Simulation summary

| formula | symmetry | system | method | remark | result | lab value |
|---|---|---|---|---|---|---|
| Ca4Li7Al | P2/m | - | GGA-PBEsol | - | avg. distance from Al to its 6 NNs 2.990 Å; avg. distance from Li to its 6 NNs 3.007 Å | - |
| AlSb | - | (100) film, about 14 Å thick, with P for the outermost Sb | GGA-PBE | - | mean nearest-neighbour distance 2.648 Å; thickness d from the bottommost to the topmost atom 9.801 Å; nearest-neighbor distance between a substituted site and the rest of the film 2.492 Å | - |
| SiGe₇ | #146 | - | GGA-PBE | - | theoretical band gap 0.00 eV | - |
| InBi | #129 | (100) surface plane, 9.7-Å-thick slab | GGA-PBE | doubtful | electronic density of states near the Fermi level (within about 0.2 eV) 0.366 states/eV per atom | - |
| P-AuBr | - | free-standing 2D crystal, 3 layers thick | HSE06@PBE | - | theoretical band gap 2.42 eV | - |
| Ag₂Cr₃S₆Te | #189 | - | GGA-PBEsol | - | a 5.388 Å; lattice constant c 7.928 Å; D_calc 5.763 g/cm³; mean nearest-neighbour distance 2.349 Å; avg. distance from S to its 3 NNs 2.277 Å | - |
| WMoS₄ | #8 | free-standing 2D crystal, 2 layers thick | r2SCAN+D3(BJ) | - | me* 0.39 m₀ | - |
| Ge₂SiN₄ | #122 | neutral Si vacancy, 28 atoms/cell | r²SCAN | - | net spin magnetic moment per cell 4 Bohr magnetons | - |
| gamma-GaSe | - | free-standing 2D crystal, 3 layers thick | DFT-LDA | - | IP 5.46 eV | GaSe (P-6m2): ionisation energy = 5.4 eV (ultraviolet photoemission in ultrahigh vacuum) |
| LiScS₂ | #166 | O incorporated on the S sublattice, sublattice concentration 1/26 | B3LYP | - | theoretical widest gap in the density of states around EF 3.053 eV; theoretical energy of the lowest unoccupied state relative to the highest occupied state 3.053 eV | - |
| NaScSTe | #160 | - | DFT-LDA | - | formation energy per atom -1.57 eV per atom | - |
| δ′-Ti₂N | #141 | - | GGA-PBE | doubtful: it includes the strain energy of another functional's geometry | formation energy per atom -1.34 eV per atom | Ti2N (P42/mnm): formation enthalpy = -397.4 kJ/mol (handbook value quoted as experimental) |
| NiSnSb2 | R3m | (11-20) surface, 8.4 Å film | GGA-PBEsol | - | surface energy γ 0.12 J/m^2 | - |
| Sr2SnBiP2 | P4mm | - | revPBE | - | theoretical band gap 0.00 eV | - |
| D019 Mg₃Sn | - | (0001) surface plane, 7.8-Å-thick slab | GGA-PBEsol | - | WF 3.66 eV | - |
| NiAl₄ | #87 | - | DFT-LDA | - | electronic density of states near the Fermi level (within about 0.2 eV) 0.404 states/eV per atom | - |